Simulation summary

monoclinic MgHgTeSe (Pm, #6); GLLB-SC; mean electron effective mass 0.12 electron masses
orthorhombic CaZnSO (Pmm2, #25); r2SCAN+rVV10; mean electron effective mass 0.38 electron masses
cubic HfCoNiGa (F-43m, #216); r2SCAN+rVV10; calculated band gap 0.00 eV
monoclinic Cu2HgSiSSe3 (Cm, #8); SevenNet-l3i5 (machine-learned potential); lowest optical phonon at the zone centre (negative if imaginary) 37.61 cm⁻¹
orthorhombic BeSiN2, Sn substituting for Si, 1 in 8; DFT-LDA; calculated widest gap near the Fermi level 4.636 eV; calculated gap between filled and empty levels 4.636 eV
NbMoCoAl9 (P312), Ga substituting for Al (site 3 of 4), 1 in 27; r2SCAN meta-GGA; substitution energy 0.40 eV
monoclinic KNbO3 (Pm, #6), La substituting for K, 1 in 6; r2SCAN meta-GGA; lattice constant a 4.009 Å; lattice constant b 4.001 Å; lattice constant c 4.012 Å; mean distance from the doped site to its 12 nearest neighbours 2.750 Å; change in volume per atom -1.114 %
ZnAl5S8 (F-43m), Se substituting for S (next to 3 Al and 1 Zn), 1 in 32; r2SCAN meta-GGA (remark: doubtful); density of states within about 0.4 eV of the Fermi level 0.153 states/eV per atom
monoclinic Ca2MnV2O8 (C2/m, #12); r2SCAN+rVV10 (remark: doubtful: it includes the strain energy of another functional's geometry); energy of mixing from Ca2V3O8 and Ca2Mn3O8 in the C2/m structure -8.104 meV/atom
cubic Ra2PbTeO6 (Fm-3m, #225), (110) surface, 9.2 Å film; r2SCAN meta-GGA; surface energy 0.79 J/m²
tetragonal SrRuRhSi2 (I-4m2, #119), (100) surface, 8.3 Å film; r2SCAN meta-GGA; mean distance to the nearest neighbour 2.501 Å; distance between the film's outermost nuclei 6.685 Å; shortest distance between two atoms 2.292 Å
hexagonal PtAu (P6_3/mmc, #194); HSE06 hybrid DFT (remark: doubtful: it includes the strain energy of another functional's geometry); formation energy 0.03 eV per atom
BaRh2SnAs (I4mm), Sb substituting for As, 1 in 5; r2SCAN+SOC; density of states within about 0.4 eV of the Fermi level 0.488 states/eV per atom
orthorhombic Sc3Se (Cmcm, #63), (001) surface, 4.2 Å film; HSE06 hybrid DFT (remark: doubtful: it includes the strain energy of another functional's geometry); surface energy 1.53 J/m²
tetragonal Zr3Al2 (P4_2/mnm, #136); vdW-DF2 (remark: doubtful: it includes the strain energy of another functional's geometry); formation energy -0.40 eV per atom [experimental value: formation enthalpy = -245 kJ/mol (tetragonal Al2Zr3 type (tP20), 298 K, solution calorimetry in liquid Al)]
tetragonal MgCd4Se5 (I-4, #82); HISS; mean electron effective mass 0.15 electron masses
tetragonal GeSe2 (I-42d, #122); r2SCAN meta-GGA; lattice constant a 5.960 Å; lattice constant c 9.530 Å [experimental value: a = 5.731, c = 9.691 Å (powder X-ray diffraction)]
Cd3Hg3SeTe5 (P3m1), Zn substituting for Hg (next to 1 Se and 3 Te), 16.7% Zn; r2SCAN meta-GGA; lattice constant a 4.568 Å; lattice constant c 22.49 Å; mean distance from the doped site to its 4 nearest neighbours 2.679 Å; change in volume per atom -1.756 %
monoclinic Hf2SnSe5Te (Cm, #8); rVV10; density of states within about 0.2 eV of the Fermi level 0.311 states/eV per atom; shear modulus (Hill average) 13.39 GPa; Young's modulus (Hill average) 35.04 GPa; Poisson's ratio (Hill average) 0.308
Mg4IrCu2, thin (0001)-oriented layer, about 14 Å thick (on the ordered crystal's own axes), with Cd for the outermost Mg; HSE06 hybrid DFT; density of states within about 0.2 eV of the Fermi level 0.477 states/eV per atom
trigonal Hf2TaSe3Te3 (P3m1, #156); DFT-LDA; density of states within about 0.4 eV of the Fermi level 0.383 states/eV per atom
Ba2ThCu2Se5 (C2/m), neutral Cu-on-Se antisite (site 1 of 3), 30-atom cell; HSE06 hybrid DFT (remark: doubtful); net spin moment of the cell 0.500 μB; largest spin moment on one atom 0.029 μB
quartz (SiO2) (P3_221, #154), Ir substituting for Si, 1 in 9; PBEsol+SOC; net spin moment of the cell 1.044 μB; largest spin moment on one atom 0.630 μB; largest orbital moment on one atom, in size 0.443 μB
monoclinic Ge8SSe5Te2 (Pm, #6), P substituting for Te (site 2 of 2), 1 in 4; SCAN (remark: doubtful: it includes the strain energy of another functional's geometry); substitution energy 0.93 eV
tetragonal Hf2Nb2Zn (I4/mmm, #139), (101) surface, 9.8 Å film; vdW-DF-C09; work function 3.04 eV
Ba2SrAg (Pnma), (010) surface, 11.1 Å film; r2SCAN meta-GGA; work function 2.33 eV
trigonal MgCdZn4S6 (P3m1, #156), neutral S-site vacancy (site 1 of 6), 36-atom cell, from the pure elements; r2SCAN+D3(BJ)-ATM; formation energy 4.29 eV
2H-SnS2 (P-3m1, #164); HISS; calculated widest gap near the Fermi level 2.682 eV; calculated gap between filled and empty levels 2.682 eV [experimental value: band gap = 2.22 eV (hexagonal, 300 K)]
monoclinic InAlBSb3 (Cm, #8); SevenNet-0 (machine-learned potential); bulk modulus 50 GPa
Mg2LaZn2, thin (100)-oriented layer, about 9 Å thick (on the ordered crystal's own axes), with Sc for the outermost La; GGA-PBEsol; mean distance to the nearest neighbour 2.683 Å; height between the outermost atoms 6.398 Å; distance from a replaced site to the nearest atom of the rest of the film 2.824 Å
hexagonal Zr4AsN2S (P-6m2, #187), (11-20) surface, 8.4 Å film; GGA-PBEsol; density of states within about 0.2 eV of the Fermi level 0.480 states/eV per atom
orthorhombic MgPb4S4Se (Imm2, #44), (100) surface, 8.1 Å film; DFT-LDA; electron affinity 3.34 eV